DFT results

tetragonal magnesium nickel fluoride Mg2NiF6 in P42/mnm, No. 136 by r2SCAN+U => band-gap shift per unit pressure 5.7 meV/GPa, calculated volume deformation potential of the band gap aV -0.64 eV, calculated dE_g^dir/d ln V -0.69 eV, volume dependence of the magnetic moment, ∂ln m/∂ln V -0.01, bulk modulus (K) 111 GPa
Er3NiGaS7 in P63 by DFT (r2SCAN) (remark: 4f levels left out; 4f moments left out) => band-gap shift per unit pressure -26.5 meV/GPa, calculated volume deformation potential of the band gap aV 1.85 eV, calculated dE_g^dir/d ln V 1.44 eV, volume dependence of the magnetic moment, ∂ln m/∂ln V 0.11, bulk modulus (K) 69.7 GPa
C3H3NOS2 in P21/c by r2SCAN+rVV10 => band-gap shift per unit pressure -162 meV/GPa, calculated volume deformation potential of the band gap aV 2.10 eV, calculated dE_g^dir/d ln V 2.10 eV, bulk modulus (K) 12.9 GPa
Ca3Co2O6 in C2/c by r2SCAN+U => band-gap shift per unit pressure -4.1 meV/GPa, calculated volume deformation potential of the band gap aV 0.59 eV, calculated dE_g^dir/d ln V 0.72 eV, volume dependence of the magnetic moment, ∂ln m/∂ln V 0.14, bulk modulus (K) 143 GPa; vs experimental value: Ca3Co2O6 (R-3c): bulk modulus = 154 GPa (powder, 295 K, synchrotron XRD in a diamond anvil cell to 32 GPa)
hexagonal Cs2NaAu3(CN)6 in P63/mmc, No. 194 by DFT (r2SCAN) => band-gap shift per unit pressure -374 meV/GPa, calculated volume deformation potential of the band gap aV 5.06 eV, calculated dE_g^dir/d ln V 5.06 eV, bulk modulus (K) 13.5 GPa
triclinic Au2InAsSe4 in P1, No. 1 by r2SCAN+rVV10 => band-gap shift per unit pressure -307 meV/GPa, calculated volume deformation potential of the band gap aV 5.58 eV, calculated dE_g^dir/d ln V 3.36 eV, bulk modulus (K) 18.2 GPa
monoclinic WTe3O12 in P2, No. 3 by DFT (r2SCAN) => band-gap shift per unit pressure 68.4 meV/GPa, calculated volume deformation potential of the band gap aV -4.92 eV, calculated dE_g^dir/d ln V -4.37 eV, bulk modulus (K) 71.9 GPa
sillimanite-type LiZn(SO4)F by DFT (r2SCAN) => band-gap shift per unit pressure 70.5 meV/GPa, calculated volume deformation potential of the band gap aV -5.71 eV, calculated dE_g^dir/d ln V -7.04 eV, bulk modulus (K) 81.0 GPa
tetragonal La4Si2O7S3 in I41/amd, No. 141 by DFT (r2SCAN) => band-gap shift per unit pressure 14.9 meV/GPa, calculated volume deformation potential of the band gap aV -1.67 eV, calculated dE_g^dir/d ln V -1.68 eV, bulk modulus (K) 113 GPa
monoclinic Sr2ZnSbP in P21/m, No. 11 by r2SCAN+rVV10 => band-gap shift per unit pressure -47.0 meV/GPa, calculated volume deformation potential of the band gap aV 1.75 eV, calculated dE_g^dir/d ln V 2.27 eV, bulk modulus (K) 37.2 GPa
monoclinic barium dysprosium iron oxide BaDyFe4O7 in P21, No. 4 by r2SCAN+U (remark: 4f levels left out; 4f moments left out) => band-gap shift per unit pressure -15.2 meV/GPa, calculated volume deformation potential of the band gap aV 1.76 eV, calculated dE_g^dir/d ln V 1.25 eV, volume dependence of the magnetic moment, ∂ln m/∂ln V 0.11, bulk modulus (K) 116 GPa
rhombohedral sodium calcium ruthenium oxide NaCa3RuO6 in R-3c, No. 167 by DFT (r2SCAN) => band-gap shift per unit pressure -4.9 meV/GPa, calculated volume deformation potential of the band gap aV 0.55 eV, calculated dE_g^dir/d ln V 0.67 eV, volume dependence of the magnetic moment, ∂ln m/∂ln V 0.14, bulk modulus (K) 113 GPa
W3MoTe2Se6 in P3m1 by r2SCAN+rVV10 => band-gap shift per unit pressure 58.9 meV/GPa, calculated volume deformation potential of the band gap aV -2.26 eV, calculated dE_g^dir/d ln V -2.26 eV, bulk modulus (K) 38.3 GPa
monoclinic Ge2ON2 in Cc, No. 9 by DFT (r2SCAN) => band-gap shift per unit pressure 66.9 meV/GPa, calculated volume deformation potential of the band gap aV -6.80 eV, calculated dE_g^dir/d ln V -7.16 eV, bulk modulus (K) 102 GPa
monoclinic barium scandium fluoride BaSc2F8 in C2/m, No. 12 by DFT (r2SCAN) => band-gap shift per unit pressure 27.2 meV/GPa, calculated volume deformation potential of the band gap aV -2.93 eV, calculated dE_g^dir/d ln V -2.93 eV, bulk modulus (K) 108 GPa
triclinic C17H16N2S in P-1, No. 2 by r2SCAN+rVV10 => band-gap shift per unit pressure -54.2 meV/GPa, calculated volume deformation potential of the band gap aV 0.64 eV, calculated dE_g^dir/d ln V 0.67 eV, bulk modulus (K) 11.9 GPa
Sr2LaF7 in P3m1 by DFT (r2SCAN) => band-gap shift per unit pressure 44.6 meV/GPa, calculated volume deformation potential of the band gap aV -3.90 eV, calculated dE_g^dir/d ln V -4.19 eV, bulk modulus (K) 87.3 GPa
Mo2O4(P2O7) in Pnma by DFT (r2SCAN) => band-gap shift per unit pressure -4.6 meV/GPa, calculated volume deformation potential of the band gap aV 0.11 eV, calculated dE_g^dir/d ln V 0.31 eV, bulk modulus (K) 24.6 GPa
monoclinic CsSb2O4(PO4) in C2/m, No. 12 by DFT (r2SCAN) => band-gap shift per unit pressure 124 meV/GPa, calculated volume deformation potential of the band gap aV -10.4 eV, calculated dE_g^dir/d ln V -10.6 eV, bulk modulus (K) 83.8 GPa
orthorhombic Ag(O2)F in Cmcm, No. 63 by r2SCAN+rVV10 => band-gap shift per unit pressure -127 meV/GPa, calculated volume deformation potential of the band gap aV 1.93 eV, calculated dE_g^dir/d ln V 0.93 eV, volume dependence of the magnetic moment, ∂ln m/∂ln V 0.65, bulk modulus (K) 15.3 GPa
triclinic C26H14Cl2N2O4 in P-1, No. 2 by r2SCAN+rVV10 => band-gap shift per unit pressure 19.3 meV/GPa, calculated volume deformation potential of the band gap aV -0.24 eV, calculated dE_g^dir/d ln V -0.63 eV, bulk modulus (K) 12.6 GPa
Ho2NiB4O10 in P21/c by r2SCAN+U (remark: 4f levels left out; 4f moments left out) => band-gap shift per unit pressure 9.6 meV/GPa, calculated volume deformation potential of the band gap aV -2.06 eV, calculated dE_g^dir/d ln V -2.01 eV, volume dependence of the magnetic moment, ∂ln m/∂ln V -0.02, bulk modulus (K) 214 GPa
tetragonal thallium silver iodide TlAgI2 in I4/mcm, No. 140 by r2SCAN+rVV10 => band-gap shift per unit pressure -110 meV/GPa, calculated volume deformation potential of the band gap aV 2.71 eV, calculated dE_g^dir/d ln V 2.71 eV, bulk modulus (K) 24.7 GPa
tetragonal NiAsO4 in I41md, No. 109 by r2SCAN+U => band-gap shift per unit pressure -44.6 meV/GPa, calculated volume deformation potential of the band gap aV 7.91 eV, calculated dE_g^dir/d ln V 7.70 eV, volume dependence of the magnetic moment, ∂ln m/∂ln V 0.40, bulk modulus (K) 177 GPa
NiP4O11 in P-1 by r2SCAN+U => band-gap shift per unit pressure 21.6 meV/GPa, calculated volume deformation potential of the band gap aV -0.86 eV, calculated dE_g^dir/d ln V -1.64 eV, volume dependence of the magnetic moment, ∂ln m/∂ln V -0.03, bulk modulus (K) 39.7 GPa
triclinic FeV(P2O7)2 in P1, No. 1 by r2SCAN+U => band-gap shift per unit pressure 39.6 meV/GPa, calculated volume deformation potential of the band gap aV -2.19 eV, calculated dE_g^dir/d ln V -2.27 eV, volume dependence of the magnetic moment, ∂ln m/∂ln V 0.02, bulk modulus (K) 55.2 GPa
monoclinic YSbO4 in P21/c, No. 14 by DFT (r2SCAN) => band-gap shift per unit pressure 38.3 meV/GPa, calculated volume deformation potential of the band gap aV -5.93 eV, calculated dE_g^dir/d ln V -5.18 eV, bulk modulus (K) 155 GPa
monoclinic CsAsF4 in P21, No. 4 by DFT (r2SCAN) => band-gap shift per unit pressure -41.7 meV/GPa, calculated volume deformation potential of the band gap aV 0.59 eV, calculated dE_g^dir/d ln V 0.61 eV, bulk modulus (K) 14.2 GPa
tetragonal sodium platinum hydride Na2PtH4 in I4/mmm, No. 139 by DFT (r2SCAN) => band-gap shift per unit pressure 0.7 meV/GPa, calculated volume deformation potential of the band gap aV -0.02 eV, calculated dE_g^dir/d ln V -0.22 eV, bulk modulus (K) 25.5 GPa
Na2MnSiO4 in Pc by r2SCAN+U => band-gap shift per unit pressure 22.4 meV/GPa, calculated volume deformation potential of the band gap aV -1.76 eV, calculated dE_g^dir/d ln V -1.47 eV, volume dependence of the magnetic moment, ∂ln m/∂ln V 0.02, bulk modulus (K) 78.3 GPa
Ag4SiS4 in C2 by DFT (r2SCAN) => band-gap shift per unit pressure 24.5 meV/GPa, calculated volume deformation potential of the band gap aV -1.12 eV, calculated dE_g^dir/d ln V -1.16 eV, bulk modulus (K) 45.6 GPa
orthorhombic gadolinium lutetium sulfide GdLuS3 in Cmcm, No. 63 by DFT (r2SCAN) => band-gap shift per unit pressure -34.6 meV/GPa, calculated volume deformation potential of the band gap aV 2.88 eV, calculated dE_g^dir/d ln V 2.25 eV, volume dependence of the magnetic moment, ∂ln m/∂ln V 0.01, bulk modulus (K) 83.2 GPa